{"formula": "TaIrCo2", "sg": "P4/mmm", "xc": "r²SCAN", "remark": "doubtful: it includes the strain energy of another functional's geometry", "enthalpy of formation [eV per atom]": -0.30}
{"formula": "ordered Ge2.5Si0.5N4", "sg": "R-3m", "case": "-3% isotropic strain within the (0001) plane", "xc": "PET-OMat-S+D3(BJ) (machine-learned potential)", "strain energy Es [meV atom⁻¹]": 37.38, "mean in-plane stress σ∥ (positive = tensile) [GPa]": -21.77}
{"formula": "ordered W0.5Mo0.5Se2", "sg": "P-6m2", "case": "+0.75% isotropic strain within the (0001) plane", "xc": "PET-OMat-S+D3(BJ) (machine-learned potential)", "strain energy Es [meV atom⁻¹]": 1.505, "mean in-plane stress σ∥ (positive = tensile) [GPa]": 1.595}
{"formula": "MnCo2", "sg": "P-3m1", "case": "-1% uniaxial strain along [1-100]", "xc": "GGA-PBEsol", "electronic DOS in a window of about ±0.2 eV centered on the Fermi energy [states/eV per atom]": 1.535, "average electron speed at the Fermi level [10⁵ m/s]": 2.861, "strain energy Es [meV atom⁻¹]": 1.420, "tension-positive uniaxial stress [GPa]": -4.541}
{"formula": "Pt", "experimental value": "C44 = 76.5 GPa (fcc), Poisson's ratio = 0.387 (polycrystal, 291 K, cast), longitudinal speed of sound = 4.08 km/s (ultrasonic), transverse speed of sound = 1730 m/s (293 K), Debye temperature = 240 K (calorimetric, low-temperature limit)", "xc": "GGA-PBE", "stiffness matrix element C44 [GPa]": 66.29, "VRH Poisson's ratio": 0.396, "longitudinal sound velocity vl (polycrystalline) [km s⁻¹]": 3.974, "S-wave velocity of the polycrystalline material [km s⁻¹]": 1.652, "Debye temperature derived from elastic moduli [K]": 222.8}
{"formula": "ordered ZnS0.5Se0.5", "sg": "P-4m2", "case": "+2% isotropic strain within the (001) plane", "xc": "GGA-PBE", "volume per atom [Å^3/atom]": 22.2}
{"formula": "TiO2", "sg": "Fd-3m", "case": "-0.75% biaxial strain in the (110) plane", "xc": "GGA-PBEsol", "strain energy Es [meV atom⁻¹]": 0.841, "mean in-plane stress σ∥ (positive = tensile) [GPa]": -0.668}
{"formula": "ScAsSe2Te", "sg": "R3m", "xc": "GW (G0W0 from PBE)", "remark": "doubtful: the step to a band edge, which was taken from another method's bands, may not hold here", "calculated smallest direct gap [eV]": 0.541}
{"formula": "Ca2ZrSnO6", "sg": "Amm2", "xc": "BLYP", "enthalpy of formation [eV per atom]": -2.77}
{"formula": "MnGaAlS4", "case": "freestanding sheet", "xc": "GGA-PBE", "enthalpy of formation [eV per atom]": -0.66}
{"formula": "KCuNbN2", "sg": "P-4m2", "xc": "SevenNet-0 (machine-learned potential)", "enthalpy of formation [eV per atom]": -0.29}
{"formula": "Li5VSi2O8", "sg": "C2", "xc": "PBE+U", "unit-cell edge length a [Å]": 7.374, "lattice parameter b [Å]": 7.531, "lattice parameter c [Å]": 6.293, "cell angle beta (conventional cell) [°]": 90.60}
{"formula": "BiSbSeTe2", "case": "freestanding sheet", "xc": "GGA-PBEsol", "EA [eV]": 4.48}
{"formula": "AlPS4", "sg": "I222", "case": "+1.6% isotropic strain within the (001) plane", "xc": "MACE-MPA-0+D3(BJ) (machine-learned potential)", "remark": "doubtful: it relaxed to a cell whose proportions differ from the given one's by over 8%", "lowest Γ-point phonon frequency excluding acoustic modes (imaginary reported as negative) [cm^-1]": 62.77}
{"formula": "CsSnClIBr", "sg": "P4/mmm", "xc": "GGA-PBE", "volume per atom [Å^3/atom]": 42.5}
{"formula": "Na10EuSn12", "sg": "I-43m", "experimental value": "a = 11.219 Å (diffraction)", "xc": "PBE+U", "unit-cell edge length a [Å]": 11.33}